According to PBEsol, the Ta_W defect in D019 WIr3 (P63/mmc) (substitution level 1/6) has an electronic density of states near the Fermi level (within about 0.4 eV) of 0.517 states/eV per atom.
According to PBE, HfSnO4 (F-43m) has an a-axis lattice constant of 8.964 Å.
At the PBEsol level, Ni2InSb (Pmn21) (remark: doubtful: it includes the strain energy of another functional's geometry) shows an enthalpy of formation of -0.18 eV per atom.
According to PBEsol, Co3NiAg4Cu8 (P3m1) has a magnetic moment per atom of 0.33 μ_B/atom.
At the r²SCAN level, Hf2Nb3WN6 (P3m1) shows an enthalpy of formation of -1.24 eV per atom.
At the PBEsol level, a (100) slab of PtCu2 (I4/mmm) (4.1 Å slab) shows a computed VBM–CBM gap of 0.00 eV.
According to vdW-DF-cx, the Vac_Nb^0 defect in Nb2AlC MAX phase (P63/mmc) (supercell of 32 atoms) has an electronic density of states near the Fermi level (within about 0.4 eV) of 0.404 states/eV per atom.
At the r2SCAN+rVV10 level, Sn substituting for As in ZrCuSiAs (P4/nmm) (1 in 8) (remark: doubtful: it includes the strain energy of another functional's geometry) shows a substitution energy of 1.65 eV.
According to HSE06, the C_Ge defect in GeS (R3m) (-3% biaxial strain in the (0001) plane, 1/16 doping) has a computed largest eigenvalue gap in the neighborhood of the Fermi level of 0.892 eV and a computed gap between the highest occupied and lowest unoccupied levels of 0.113 eV. Experimentally, undoped GeS (phase not stated) has a band gap of 1.65 eV (indirect, bulk).
At the LDA level, a sheet of Sb2STe2 (R3m) (2 layers) (remark: doubtful) shows an electron affinity χ of 4.17 eV.
At the LDA level, a (100) slab of TiMoN (I-4m2) (8.5 Å slab) (remark: doubtful: it includes the strain energy of another functional's geometry) shows a γ_surf of 2.36 J m-2.
According to PBE, a (110) slab of ordered Hf0.5Ti0.5N (P4/mmm) (4.4 Å slab) has a mean distance to the closest neighbouring atom of 2.123 Å, a z_max − z_min of the slab's atomic positions of 2.352 Å and a smallest interatomic separation of 2.111 Å.
At the r²SCAN level, the Vac_Br^0 defect (site 4 of 4) in ordered Hf0.5Zr0.5Br4 (P2) (supercell of 30 atoms) shows a total spin magnetic moment of the cell of 1 μB and a maximum spin magnetic moment on a single atom of 0.286 μB.
According to r2SCAN+SOC, a neutral W vacancy in WMo2Si6 (C222) (36-atom cell, from the pure elements) (remark: doubtful: it includes the strain energy of another functional's geometry) has a formation energy of 2.65 eV.
At the PET-MAD-S 1.6 (machine-learned potential) level, a (10-10) slab of La2Pd4CdPb (P-3m1) (12.1 Å slab) shows a γ_surf of 1.29 J m-2.
At the HSE06@PBE level, MgGeN2 (P3m1) shows a computed min. direct gap of 1.471 eV. When MgGeN2 (Pna21) is measured, the band gap is 4.28 eV (film, optical transmittance).
According to PBE, a (010) slab of VNbO4 (P21/c) (4.7 Å slab) has a magnetic moment per atom of 0.33 μ_B/atom.
At the r²SCAN level, a (0001) slab of α-quartz-type BeF2 (10.6 Å slab) shows a z_max − z_min of the slab's atomic positions of 9.501 Å.
At the PBE level, a (100) slab of Mg6SiGe2 (Immm) (4.5 Å slab) shows a mean distance to the closest neighbouring atom of 2.701 Å, a z_max − z_min of the slab's atomic positions of 2.307 Å and a smallest interatomic separation of 2.687 Å.
According to PBEsol, the Vac_O^0 defect (site 2 of 2) in CoBi2SnO6 (R3) (30-atom supercell, referenced to the pure elements) has a formation energy of 3.70 eV.
According to PET-OMat-S (machine-learned potential), NbWS4 (C2/m) (remark: doubtful: it includes the strain energy of another functional's geometry) has an enthalpy of formation of -0.91 eV per atom.
According to vdW-DF-cx, a sheet of Hf2TiS6 (C2/m) (1 layer) has an electron affinity χ of 5.66 eV.
At the PBEsol level, the (110) surface of In2NP (Pmc21) (16.6 Å film) shows an E_vac − E_VBM of 5.20 eV.
According to PBEsol, the Vac_Hf^0 defect (site 2 of 4) in ordered Hf0.8Zr0.2N (Cm) (supercell of 30 atoms) has an electronic density of states near the Fermi level (within about 0.4 eV) of 0.312 states/eV per atom.